Calculated properties

compound  space group  functional  result  lab value
ZnCuNb₂  P4/mmm  r2SCAN meta-GGA  shortest Nb–Cu bond length 2.75 Å; shortest Zn–Zn distance 2.80 Å  -
GaAu₅Y₆  Immm  r2SCAN meta-GGA  yttrium 4d density of states at the Fermi energy per eV per yttrium atom 0.60; gold 5d density of states at the Fermi energy per eV per gold atom 0.075; gallium 4s density of states at the Fermi energy per eV per gallium atom 0.033; gallium 4p density of states at the Fermi energy per eV per gallium atom 0.58  -
AcCs₃Sb₂O₈  P3̄m1  r2SCAN meta-GGA  effective mass of electrons in the (001) plane 0.50 m0; electron mass parallel to the c-axis 0.46 m0  -
C12H19CuN5O2S  P-1  HSE06 hybrid DFT  calculated E_gap 2.98 eV  -
MgAg₂K₃F₉  P4/mmm  r2SCAN meta-GGA  absorptive part of the interband relative permittivity at 0.5 eV 12; absorptive part of the interband relative permittivity at 0.75 eV 7.7; absorptive part of the interband relative permittivity at 1 eV 4.0; absorptive part of the interband relative permittivity at 1.25 eV 2.1; absorptive part of the interband relative permittivity at 1.5 eV 2.1; absorptive part of the interband relative permittivity at 2 eV 0.45  -
La2IrZn2  C2/m  r2SCAN meta-GGA  11 component of the elastic stiffness tensor in Voigt notation 76.0 GPa; 12 component of the elastic stiffness tensor in Voigt notation 54.4 GPa; 13 component of the elastic stiffness tensor in Voigt notation 41.1 GPa; 22 component of the elastic stiffness tensor in Voigt notation 94.2 GPa; 23 component of the elastic stiffness tensor in Voigt notation 55.9 GPa; 33 component of the elastic stiffness tensor in Voigt notation 98.2 GPa  -
AgInSe₂O₆  Pnma  r2SCAN meta-GGA  mean Bader atomic volume of silver 20.4 Å3; mean Bader atomic volume of indium 11.5 Å3; mean Bader atomic volume of selenium 15.4 Å3; mean Bader atomic volume of oxygen 13.9 Å3  -
Ga₄Pd₆Y  P6̄m2  r2SCAN meta-GGA  absorptive part of the interband relative permittivity at 0.5 eV 58; absorptive part of the interband relative permittivity at 0.75 eV 37; absorptive part of the interband relative permittivity at 1 eV 44; absorptive part of the interband relative permittivity at 1.25 eV 28; absorptive part of the interband relative permittivity at 1.5 eV 20; absorptive part of the interband relative permittivity at 2 eV 16  -
Sn₃La₇C₂  Cmmm  r2SCAN meta-GGA  cell volume per atom 29.0 Å^3/atom  -
GaPd₅Sc₂  Pbam  r2SCAN meta-GGA  44 component of the elastic stiffness tensor in Voigt notation 32.1 GPa; 55 component of the elastic stiffness tensor in Voigt notation 29.4 GPa; 66 component of the elastic stiffness tensor in Voigt notation 28.4 GPa  -
ZrTiO4  C2/m  HSE06 hybrid DFT  calculated E_gap 4.74 eV  ZrTiO4 (alloy, Pbcn): band gap 3.65 eV (diffuse reflectance at room temperature)
CaSc2Cu3  P4/mmm  r2SCAN meta-GGA  free-carrier plasma frequency 4.64 eV; rms Fermi velocity ⟨v_F²⟩^(1/2) 4.80 ×10⁵ m/s; ρ0λ product 11.8 ×10⁻¹⁶ Ω m²; ħω_p,min 2.81 eV; largest principal value of ωp 5.32 eV; ρ0λ along the best axis 9.44 ×10⁻¹⁶ Ω m²  -
Co₃NiCs₂F₁₂  C2/m  r2SCAN+U  formation energy -2.48 eV per atom  -
SiH₄Te  Amm2  r2SCAN+rVV10  Si-site Vzz 5.11 ×10²¹ V/m²; silicon electric field gradient (EFG) asymmetry parameter 0.99; Te-site Vzz -61.1 ×10²¹ V/m²; tellurium electric field gradient (EFG) asymmetry parameter 0.49  -
Ag2MgSnS4  P-42m  r2SCAN meta-GGA  ratio of bulk modulus to shear modulus 3.74; longitudinal sound velocity 4.28 km s⁻¹; transverse acoustic velocity 1.90 km s⁻¹; mean acoustic wave velocity 2.15 km s⁻¹; Debye temperature 222 K; minimum lattice thermal conductivity 0.54 W/mK  -
LaCuGa2  Cmmm  r2SCAN meta-GGA  reflectance at 450 nm 48 %; reflectance at 550 nm 50 %; reflectance at 633 nm 50 %; reflectance at 650 nm 51 %  -
BiLi₅O₅  C2/m  r2SCAN meta-GGA  44 component of the elastic stiffness tensor in Voigt notation 50.0 GPa; 55 component of the elastic stiffness tensor in Voigt notation 40.7 GPa; 66 component of the elastic stiffness tensor in Voigt notation 70.3 GPa; 15 component of the elastic stiffness tensor in Voigt notation 4.8 GPa; 25 component of the elastic stiffness tensor in Voigt notation 14.5 GPa; 35 component of the elastic stiffness tensor in Voigt notation -12.2 GPa  -
C₁₈H₄N₂O₄  P2₁/c  r2SCAN+rVV10  energy separation ΔE to the next valence band 0.00 eV  -
Ti₆Sb₂N  P3̄m1  r2SCAN meta-GGA  absorptive part of the interband relative permittivity at 3 eV 11; absorptive part of the interband relative permittivity at 5 eV 11  -
PdRhV  I4mm  r2SCAN meta-GGA  mean Bader atomic volume of vanadium 9.6 Å3; mean Bader atomic volume of rhodium 16.1 Å3; mean Bader atomic volume of palladium 16.5 Å3  -
AlKS₂  C2/c  r2SCAN+rVV10  effective mass of electrons at an angle of 14° to the normal of the ab plane 0.29 m0; effective electron mass at 14° to the a direction 0.37 m0; electron effective mass along the b axis 0.40 m0  -
Al₁₂Ga₃Zn  P4/mmm  r2SCAN meta-GGA  Zn-site Vzz -0.28 ×10²¹ V/m²; zinc electric field gradient (EFG) asymmetry parameter 0.00; magnitude of the Zn quadrupole coupling constant 0.839 MHz; highest zero-field quadrupole resonance frequency of the Zn nuclei 0.252 MHz  -
AgNO₂ (silver nitrite)  C2  r2SCAN+rVV10 shifted to the HSE06 gap  direct absorption edge (α = 1 μm⁻¹) 3.32 eV; calculated optical absorption onset relative to Eg 0.57 eV; direct absorption edge (α = 10 μm⁻¹) 3.46 eV; α_dir(589 nm) 0.00 per μm; ideal solar cell efficiency η (thickness L = 0.5 μm, direct absorption) 1.7 %  -
La3GaN  Pm-3m  r2SCAN+rVV10  K0 72 GPa  -